r2SCAN predicts that Hf6CN5 [C2/m] has an average volume per atom of 11.6 Å³/atom.
PET-OMat-S (machine-learned potential) predicts that CoFe [Cmmm] has an average volume per atom of 11.4 Å³/atom. As measured, CoFe (Pm-3m) has a volume of 11.66 Å³/atom (diffraction).
r2SCAN+D4 predicts that Bi4O4TeSe [Cmmm] has an average volume per atom of 19.3 Å³/atom.
PBEsol gives MgAgAs-type LuNiSb an average volume per atom of 19.7 Å³/atom. Experimentally, it has a volume of 20.04 Å³/atom (diffraction).
SevenNet-0 (machine-learned potential) gives rutile tin dioxide [P42/mnm] an average volume per atom of 12.6 Å³/atom. Experiment gives it a volume of 11.91 Å³/atom (diffraction).
rSCAN predicts that theta-tantalum nitride has an average volume per atom of 10.8 Å³/atom. As measured, TaN (P-6m2) has a volume of 10.78 Å³/atom (diffraction).
PBEsol gives Pb5Se2Te3 [C2/m] an average volume per atom of 31.4 Å³/atom.
CHGNet 0.3.0 (machine-learned potential) predicts that CoNiTi2O6 [R3] has an average volume per atom of 10.5 Å³/atom.
PBEsol predicts that Al2NP [P3m1] has an average volume per atom of 14.9 Å³/atom.
PET-OMat-S (machine-learned potential) predicts that Pb2SSe [Pmmn] has an average volume per atom of 28.5 Å³/atom.
MACE-MPA-0 (machine-learned potential) predicts that β-AgMgSb has an average volume per atom of 22.8 Å³/atom. When AgMgSb (I-4c2) is measured, the volume is 22.27 Å³/atom (diffraction).
SevenNet-0 (machine-learned potential) gives SrMgHf2O6 [I-42m] an average volume per atom of 13.0 Å³/atom.
PET-MAD-S 1.6+D3(BJ) (machine-learned potential) gives Sb2Se3 [Pnma] an average volume per atom of 27.9 Å³/atom. In the lab, it shows a volume of 26.92 Å³/atom (diffraction).
PBEsol gives Na2SeO4 [Fddd] an average volume per atom of 14.0 Å³/atom. When it is measured, the volume is 13.94 Å³/atom (diffraction).
PET-OMat-S (machine-learned potential) predicts that Heusler MnRh2Sn has an average volume per atom of 15.6 Å³/atom. Experiment gives MnRh2Sn (Fm-3m) a volume of 15.27 Å³/atom (diffraction).
PBEsol predicts that PtPdNi2Si3Ge [Pm] has an average volume per atom of 13.6 Å³/atom.
PBE gives TaNbCN [P3m1] an average volume per atom of 11.2 Å³/atom.
MACE-MPA-0 (machine-learned potential) gives Ta3MoGe4Si4 [I4mm] an average volume per atom of 15.1 Å³/atom.
PET-MAD-S 1.6 (machine-learned potential) predicts that SnSi2C3 [Imm2] has an average volume per atom of 12.1 Å³/atom.
EAM (force field) gives FeCoPd [I4mm] (remark: doubtful: it relaxed to a cell whose proportions differ from the given one's by over 8%) an average volume per atom of 12.6 Å³/atom.
MACE-MPA-0 (machine-learned potential) gives BaSc2HfO6 [Pmc21] an average volume per atom of 13.0 Å³/atom.
SevenNet-l3i5 (machine-learned potential) gives MnFeTe2 [P-3m1] an average volume per atom of 21.0 Å³/atom.
rev-vdW-DF2 gives CoCrS2Br2 [Pmm2] an average volume per atom of 20.8 Å³/atom.
PBE predicts that Fe3CoB2 [Fmm2] has an average volume per atom of 8.9 Å³/atom.